First-principles data

Q: What does PBE+D3(BJ) give for CdHgBr2I2 [Pmm2] (remark: doubtful)?
A: The hole mass (harmonic mean over directions) is 0.646 m_e.

Task: estimate the PBEsol result for rhombohedral N8 Si3 Zr3 [R-3m].
Answer: lowest optical phonon at the zone centre (negative if imaginary) 120.4 cm⁻¹, mean electronic relative permittivity 8.919 and long-wavelength refractive index (mean over directions) 2.986

Q: What does PBEsol give for rhombohedral Al2 As1 P1 [R3m] ((11-20) in-plane biaxial strain of +0.5%)?
A: The static dielectric constant is 11.1.

Task: estimate the r2SCAN result for rhombohedral Mo1 Ta1 [R-3m] ((0001) in-plane biaxial strain of +4.5%).
Answer: lattice constant a 9.577 Å, lattice constant c 5.328 Å, density 13.04 g/cm³, mean distance to the nearest neighbour 2.664 Å, shortest distance from Ta to its first shell of neighbours 2.664 Å and longest distance from Ta to its first shell of neighbours 2.904 Å

Q: What does PBEsol give for monoclinic Co3 Ge1 Nb3 Si2 Sn1 [Pm]?
A: The volume is 15.2 Å³ per atom.

Q: What does MACE-MPA-0 (machine-learned potential) give for monoclinic Co1 Ge4 Pt3 [Pm] ((010) in-plane biaxial strain of -0.8%)?
A: The energy relative to the unstrained cell is 1.107 meV/atom and the mean in-plane stress, positive in tension is -1.399 GPa.

Task: estimate the LDA result for Si2N2O [Cmc21].
Answer: static dielectric constant 6.2
As measured, Si2N2O (Cmc21) has a static permittivity of 6.17 (dielectric measurement at 1 MHz).

Task: estimate the r2SCAN result for orthorhombic Al1 K1 O6 Ru2 [Imm2].
Answer: lattice constant a 5.801 Å, lattice constant b 7.207 Å, lattice constant c 5.165 Å, density 5.602 g/cm³, mean distance to the nearest neighbour 1.912 Å and shortest distance from K to its first shell of neighbours 2.299 Å

Q: What does MACE-MPA-0 (machine-learned potential) give for rhombohedral Cd3 Hg2 Te5 [R3m] ((100) in-plane biaxial strain of +1%)?
A: The energy relative to the unstrained cell is 1.416 meV/atom and the mean in-plane stress, positive in tension is 0.612 GPa.

Task: estimate the LDA result for BiCoO3 [R3c] (+1% biaxial strain in the (0001) plane).
Answer: energy relative to the unstrained cell 2.302 meV/atom and mean in-plane stress, positive in tension 3.439 GPa

Q: What does RPBE give for double perovskite Sr2GaTaO6 [Fm-3m] (remark: doubtful)?
A: The hole mass (harmonic mean over directions) is 1.228 m_e.

Q: What does r2SCAN give for monoclinic Nb1 Ni2 Zr1 [Pm] (uniaxially strained by -1.2% along [010])?
A: The lattice constant a is 3.215 Å, the lattice constant b is 3.925 Å, the lattice constant c is 5.146 Å, the density is 8.107 g/cm³, the mean distance to the nearest neighbour is 2.556 Å and the shortest distance from Nb to its first shell of neighbours is 2.593 Å.

Q: What does PBE0 give for SiGe [P-6m2]?
A: The theoretical smallest direct gap is 1.835 eV.

Q: What does PBE give for tetragonal Al1 N4 Sc2 Y1 [I4/mmm] (uniaxially strained by -2.4% along [001])?
A: The mean transverse strain is 0.741 %.

Q: What does PET-OMat-S (machine-learned potential) give for hexagonal Co3 Cu1 [P-6m2]?
A: The lowest optical phonon at the zone centre (negative if imaginary) is 87.93 cm⁻¹.

Task: estimate the PBE result for orthorhombic B2 Co1 Fe2 Pt1 [Fmm2].
Answer: magnetic moment 0.84 μB per atom